First-principles data

At the DFT (LDA) level, trigonal In5AlN3P3 (P3m1) shows a cell volume per atom of 18.8 Å³/atom.
According to DFT (PBEsol), Zr3MnO (Pm-3m) has a cell volume per atom of 16.8 Å³/atom.
At the bond-order (force field) level, Cd3ZnTe4 (Amm2) (+1.5% uniaxial strain along [100]) shows a cell volume per atom of 32.4 Å³/atom.
At the DFT (LDA) level, Cs2H2FCl3 (Fmm2) (-1.2% uniaxial strain along [100]) shows a cell volume per atom of 24.9 Å³/atom.
According to DFT (r2SCAN), orthorhombic HfMoGa (Imma) has a cell volume per atom of 17.2 Å³/atom.
At the GFN1-xTB (tight binding) level, 3R-MoS2 (R3m) (remark: doubtful: it relaxed to a cell whose proportions differ from the given one's by over 8%) shows a cell volume per atom of 17.8 Å³/atom. Experiment gives it a volume of 17.61 Å³/atom (diffraction).
At the optB86b-vdW level, Mg5Zn (P-6m2) shows a cell volume per atom of 21.2 Å³/atom.
According to OFR2, hexagonal Ti3Te (P63/mmc) has a cell volume per atom of 17.3 Å³/atom.
According to rVV10, triclinic Bi3SbS4Br4 (P1) has a cell volume per atom of 28.5 Å³/atom.
According to hybrid DFT (HSE06), tetragonal La2ZnGa3Al4 (P-4m2) has a cell volume per atom of 20.4 Å³/atom.
According to PET-OMat-S (machine-learned potential), tetragonal MnFeZn4 (P4/mmm) has a cell volume per atom of 13.6 Å³/atom.
At the DFT (PBEsol) level, orthorhombic CsLaLuF7 (Amm2) shows a cell volume per atom of 18.6 Å³/atom.